We ran PBEsol on YLiSSe (Cmm2) and found that its orientationally averaged electronic relative permittivity εr,∞ is 6.690 and its directionally averaged long-wavelength refractive index is 2.587. When Bi₂Sc₆SbS₃ (C2/m) is calculated with rMS-RPBEl, the computed bandgap energy is 0.00 eV. When GaB₄As₃Sb₂ (R3m) is calculated with HSE06, the computed bandgap energy is 0.00 eV. When KSrBiI6 (P312) is calculated with MACE-MPA-0 (machine-learned potential), the softest optical mode frequency at q = 0 (negative if unstable) is 13.87 cm^-1. When ordered Mg₀.₅Cd₀.₅O (I-42d) is calculated with r2SCAN, the softest optical mode frequency at q = 0 (negative if unstable) is 101.9 cm^-1, the lattice thermal conductivity (κxx + κyy + κzz)/3 at 300 K is 13.01 W/mK and the isotropic average of the lattice thermal conductivity tensor at 300 K in the absence of isotopic disorder is 13.57 W/mK. We ran PET-OMAD-S (machine-learned potential) on hafnium germanate (HfGeO₄) (P-42₁m) and found that its bulk modulus B is 216 GPa. Measurements on HfGeO4 (I41/a) find a bulk modulus of 242 GPa (high-pressure angle-dispersive powder X-ray diffraction). We ran LDA on MgS (P42/mnm) and found that its atomic volume is 22.9 Å³ per atom. When MgS (Fm-3m) is measured, the volume is 17.61 Å³/atom (diffraction). We ran PET-OMat-S (machine-learned potential) on Cu4MnSe4 (I-42m) (at 16 GPa) and found that its atomic volume is 16.6 Å³ per atom. When lithium orthotantalate (Li₃TaO₄) (I-42m) is calculated with r2SCAN, the ρ_calc is 4.867 g/cm3, the average nearest-neighbor distance is 1.901 Å, the unit-cell parameter a is 4.510 Å, the unit-cell parameter c is 8.914 Å and the average of the 4 shortest interatomic distances from the Ta site is 1.855 Å. We ran rSCAN on Cu3Al (P63/mmc) and found that its computed bandgap energy is 0.00 eV. When SrMgAl4 (P6/mmm) is calculated with PBEsol+D3, the near-Fermi-level density of states (DOS, window half-width ≈ 0.2 eV) is 0.504 states/eV per atom. We ran HSE06 on ordered Hg₀.₆Zn₀.₄Se₀.₄Te₀.₆ (Imm2) and found that its computed bandgap energy is 0.35 eV. We ran HISS on BiNa₃Se₄ (Cmmm) (remark: doubtful) and found that its near-Fermi-level density of states (DOS, window half-width ≈ 0.2 eV) is 0.317 states/eV per atom. We ran MS-B86bl on Al₂In₃N₄As (R3m) and found that its computed bandgap energy is 0.00 eV. We ran OFR2 on Zr2AgAs4 (P-4m2) and found that its near-Fermi-level density of states (DOS, window half-width ≈ 0.2 eV) is 0.186 states/eV per atom. We ran PBEsol on Ga₄In₂AsP₃Sb₂ (C2) and found that its Voigt–Reuss–Hill shear modulus is 32.79 GPa, its E_Hill is 83.69 GPa, its νH is 0.276, its hardness (Vickers, empirical estimate) is 4.952 GPa, its longitudinal wave speed cL in a polycrystal is 4.553 km/s and its shear sound speed (polycrystalline) is 2.533 km/s. When Cu₂AgFrTeSe (C2/m) (2 + 2 superlattice) is calculated with r2SCAN, the hole effective mass (harmonic mean over directions) is 0.614 m_e. We ran LDA on AgYTe₂ (P2/m) and found that its computed lowest direct bandgap is 0.879 eV. When Ag3ScCl6 (R-3) is calculated with PBEsol (remark: doubtful), the hole effective mass (harmonic mean over directions) is 0.998 m_e. When CuYBaSe₃ (Cmcm) is calculated with r²SCAN+D3(BJ), the formation energy is -1.86 eV/atom. When SnPd₂Au₂Sb (R3m) is calculated with HSE06, the formation energy is -0.23 eV/atom. We ran PET-OMAD-S (machine-learned potential) on In2Ga2N3As (Pmm2) (+1.2% biaxial strain in the (010) plane) (remark: without LO-TO splitting) and found that its ω_max(Γ) is 548 cm^-1. We ran PBEsol on ordered Cd₀.₆Hg₀.₂Zn₀.₂S₀.₂Te₀.₈ (Cm) and found that its formation energy is -0.36 eV/atom. We ran r2SCAN on ordered VMo₀.₅W₀.₅ (Pmmm) and found that its computed bandgap energy is 0.00 eV. When La₄C₄SO₃ (Cm) is calculated with r²SCAN+D3(BJ) (remark: doubtful: it includes the strain energy of another functional's geometry), the E_mix (ref. LaCO and LaCS, both C2/m) is 97.75 meV/atom. We ran HISS on CaCu2Zn2B (P4/mmm) and found that its near-Fermi-level density of states (DOS, window half-width ≈ 0.2 eV) is 0.198 states/eV per atom, its Voigt–Reuss–Hill shear modulus is 44.55 GPa, its E_Hill is 114.2 GPa, its elastic stiffness constant C11 is 203.4 GPa, its elastic stiffness constant C12 is 21.33 GPa and its elastic stiffness constant C13 is 45.75 GPa. We ran MACE-MPA-0 (machine-learned potential) on VAg₂PO₆ (C2/m) (-1% biaxial strain in the (010) plane) and found that its atomic volume is 13.1 Å³ per atom. Experiment gives unstrained VAg2PO6 (C2/m) a volume of 12.33 Å³/atom (diffraction). We ran SevenNet-l3i5 (machine-learned potential) on Pd₃Mo (R-3m) (+2.25% shear strain between [1-100] and [11-20]) (remark: without LO-TO splitting) and found that its ω_max(Γ) is 225 cm^-1. When GaCaSi (Pmmm) is calculated with r2SCAN, the ρ_calc is 3.562 g/cm3, the average nearest-neighbor distance is 2.641 Å, the unit-cell parameter a is 4.104 Å, the cell length b is 4.406 Å, the unit-cell parameter c is 7.111 Å and the average of the 12 shortest interatomic distances from the Ca site is 3.236 Å. When InBiTe2 (R3m) is calculated with rSCAN, the formation energy is -0.24 eV/atom. We ran r2SCAN on Ti₅Te (Cmmm) (at 4 GPa) and found that its near-Fermi-level density of states (DOS, window half-width ≈ 0.2 eV) is 1.135 states/eV per atom. When Ta2WSiC4 (P3m1) is calculated with r2SCAN, the near-Fermi-level density of states (DOS, window half-width ≈ 0.2 eV) is 0.458 states/eV per atom.